First-principles data

[EAM (force field)] Ag2CoAl3 in No. 156 (remark: doubtful: it relaxed to a cell whose proportions differ from the given one's by over 8%): atomic volume = 15.9 A^3/atom
[PBEsol+SOC] Ta2TiGe3C6 in No. 156: DOS near E_F (about ±0.4 eV) = 0.301 states/eV per atom
[r2SCAN0] Pb3Te2Br2 in No. 12, +1.5% biaxial strain in the (001) plane: computed band gap = 2.42 eV
[r²SCAN] LiMgCoPb in F-43m (remark: doubtful; without LO-TO splitting): highest-frequency Γ mode without LO–TO splitting = 319 cm-1
[rev-vdW-DF2] ordered NbWS3.5Se0.5 in No. 156, +1.8% shear strain between [1-100] and [0001]: DOS near E_F (about ±0.4 eV) = 0.383 states/eV per atom, E(ε) − E(0) = 0.216 meV/atom, stress in shear = 0.202 GPa
[GW (G0W0@r2SCAN)] CsVCl6 in R-3m: computed band gap = 2.92 eV
[SCAN] MgNi2Al in No. 194: atomic volume = 13.5 A^3/atom
[HSE] MnNi5Ga6 in No. 71 (remark: not the ground state): net magnetic moment μ = 0.31 μB/atom
[r2SCAN+D3(BJ)-ATM+SOC] C12H24N2Se2 in P-1: atomic volume = 9.2 A^3/atom
[GGA-PBEsol] HgTl4P4Te in R3m: atomic volume = 28.5 A^3/atom
[HSE] In3Al2N2As3 in No. 160: DOS near E_F (about ±0.2 eV) = 0.054 states/eV per atom
[rev-vdW-DF2] YPd5Al4 in P4/mmm: computed band gap = 0.00 eV
[MS-PBEl] C13H9NSe in No. 19, at 4 GPa: computed min. direct gap = 2.380 eV
[rev-vdW-DF2] SnSeS in P3m1: atomic volume = 24.6 A^3/atom
[r²SCAN] Ca3In2O6 in I4/mmm: atomic volume = 14.6 A^3/atom
[HSEsol] PtPdZnGa in No. 99: computed band gap = 0.00 eV
[GGA-PBEsol] WMo2O8 in C2/m: DOS near E_F (about ±0.4 eV) = 0.273 states/eV per atom
[SG4] orthorhombic perovskite MgTiO3 in Pnma: θ_D from elastic constants = 808.2 K; vs lab value: MgTiO3 (R-3): Debye temperature = 687 K (from elastic constants, from the density and sound velocities measured by Liebermann)
[HSE12s] SiMnSe4 in No. 12, +0.5% biaxial strain in the (100) plane: computed band gap = 0.00 eV
[HSE] Ta2CrCo in P4/mmm: compression modulus = 240 GPa
[LAK] Ta2Nb2VC5 in No. 160, +1.5% biaxial strain in the (0001) plane: DOS near E_F (about ±0.2 eV) = 0.357 states/eV per atom
[r²SCAN] ordered Sr0.8Ba0.2S in No. 87 (remark: doubtful): conduction-band effective mass = 0.43 m₀
[PET-MAD-S 1.6+D3(BJ) (machine-learned potential)] ordered Mg0.25Hg0.75Se0.75Te0.25 in No. 156, -1.5% biaxial strain in the (11-20) plane: atomic volume = 29.4 A^3/atom
[r²SCAN] AuMnS2 in P2/c (remark: doubtful: it relaxed to a cell whose proportions differ from the given one's by over 8%): DOS near E_F (about ±0.2 eV) = 0.336 states/eV per atom, spin polarization around the Fermi energy = 99.72 %, largest local magnetic moment (spin contribution) = 3.942 μB